Simulation summary

Compound  Space group  System  Theory  Remark  Result  experiment
Ge5Se4Te  C2/m  -  LAK  -  harmonic average of the effective mass of holes over crystal directions 0.061 mₑ  -
SnBrI  No. 156  fixed PbBrI cell  rev-vdW-DF2  -  average nearest-neighbor distance ⟨dNN⟩ 3.098 Å; Sn-site bond length averaged over the 6 nearest neighbours 3.126 Å  -
3C-silicon carbide  No. 216  +4.5% equibiaxial strain in (001)  GGA-PBEsol  -  ε(0) 10.9  unstrained SiC (3C, F-43m): static permittivity 9.7 (298 K)
Cd2Mg5O7  No. 12  -3% equibiaxial strain in (001)  GGA-PBEsol  doubtful  energy relative to the unstrained structure 18.78 meV/atom  -
BiSbSe3  -  sheet  MACE-MPA-0 (machine-learned potential)  without LO-TO splitting  highest phonon wavenumber at q = 0 (without LO–TO splitting) 215 cm^-1  -
Al2GaScN4  No. 99  -3% uniaxial strain parallel to [100]  GGA-PBE  -  V/N 9.5 Å3/atom  -
TiMoSr2O6  No. 123  -  PET-OMat-S (machine-learned potential)  -  lowest q = 0 optical phonon frequency ν_opt (minus sign if imaginary) -70.23 cm^-1  -
CuBr  Fm-3m  -  GGA-PBEsol  -  polycrystalline longitudinal sound velocity 3.651 km/s; S-wave velocity of the polycrystalline material 1.535 km/s; θD from the mean sound velocity 195.7 K  CuBr (F-43m): longitudinal speed of sound 3.33 km/s (single crystal, low temperature, resonant Brillouin scattering), Debye temperature 207 K (300 K)
AlInO3  No. 140  -  DFT-LDA  doubtful  harmonic average of the effective mass of holes over crystal directions 2.393 mₑ  -
RuNiSi4  P4/mmm  -  SevenNet-0 (machine-learned potential)  without LO-TO splitting  highest phonon wavenumber at q = 0 (without LO–TO splitting) 305 cm^-1  -
FeCoNi  Imm2  +0.5% uniaxial strain along [010]  GGA-PBEsol  -  V/N 10.7 Å3/atom  -
Rb2FCl  No. 28  -1.5% uniaxial strain parallel to [100]  GGA-PBE  -  electron effective mass 0.49 mₑ  -
In6TeS5  -  sheet, uniaxial strain εxx = +0.75%, x ∥ shortest lattice vector  HSE06@PBE  -  calculated smallest direct gap 2.745 eV  -
LaLuAl2O6  P4/mmm  -  DFT-LDA  -  GH 147.8 GPa; aggregate Young's modulus Y (VRH) 364.5 GPa; stiffness matrix element C11 401.0 GPa; stiffness matrix element C12 149.7 GPa; stiffness matrix element C13 135.2 GPa  -
ordered AlP0.5As0.5  No. 115  +1.5% [100]/[001] shear strain  GLLB-SC  -  calculated electronic band gap 2.23 eV  -
ScSb3Se4Te2  No. 160  -  r2SCAN meta-GGA  -  calculated smallest direct gap 0.504 eV  -
SbGaSe2Te  No. 160  -  PET-OMAD-S+D3(BJ) (machine-learned potential)  -  V/N 23.9 Å3/atom  -
Sn2SiGeSe8  No. 2  -  r2SCAN+rVV10  -  density of states N(E) averaged over approximately EF ± 0.4 eV 0.211 states/eV per atom  -
Ni2Pt3CoFe2  No. 47  -  MACE-MPA-0 (machine-learned potential)  -  K0 220 GPa  -
Pt2Co3Mn3  No. 99  -  GGA-PBEsol  not the ground state  calculated electronic band gap 0.00 eV  -
rocksalt tin selenide  No. 225  -  r2SCAN meta-GGA  -  V/N 27.3 Å3/atom  volume 27.27 Å³/atom (diffraction)
rocksalt mercury sulfide  No. 225  -  r2SCAN meta-GGA  -  density of states N(E) averaged over approximately EF ± 0.2 eV 0.439 states/eV per atom; average vF 5.202 10⁵ m/s; total energy with respect to the P63mc structure (form 1) 148.0 meV/atom  -
KHg4As3  P4/mmm  -  GGA-PBEsol  -  density of states N(E) averaged over approximately EF ± 0.2 eV 0.273 states/eV per atom  -
Bi3AsSe3  No. 160  -  r2SCAN meta-GGA  -  V/N 33.9 Å3/atom  -
BiAgCl4  -  sheet  GGA-PBEsol  -  electron affinity (EA) 4.58 eV  -
cobalt aluminide  No. 198  -  r2SCAN+rVV10  doubtful: so small a gap may close between the k-points  calculated electronic band gap 0.05 eV  CoAl (Pm-3m): band gap 0 eV (metallic, no gap)
VTaO5  No. 107  -  PET-OMat-S (machine-learned potential)  -  V/N 17.6 Å3/atom  VTaO5 (Pnma): volume 16.19 Å³/atom (diffraction)
Zn3S2Se  No. 44  -  PET-OMat-S (machine-learned potential)  -  ΔHf -0.78 eV per atom  -
indium(III) iodide  No. 14  -3% equibiaxial strain in (001)  rev-vdW-DF2  -  energy relative to the unstrained structure 3.622 meV/atom; mean in-plane stress σ∥ (positive = tensile) -0.477 GPa  -
BiNiNa2F7  No. 46  -  r2SCAN meta-GGA  -  magnetic moment 0.00 μ_B/atom  -
ordered ZnSe0.5Te0.5  No. 156  -  DFT-LDA  -  GH 27.10 GPa; aggregate Young's modulus Y (VRH) 71.04 GPa; stiffness matrix element C11 100.7 GPa; stiffness matrix element C12 46.84 GPa; stiffness matrix element C13 36.51 GPa  -
YSi2NbO8  I-4m2  -  r2SCAN meta-GGA  -  calculated electronic band gap 3.18 eV  -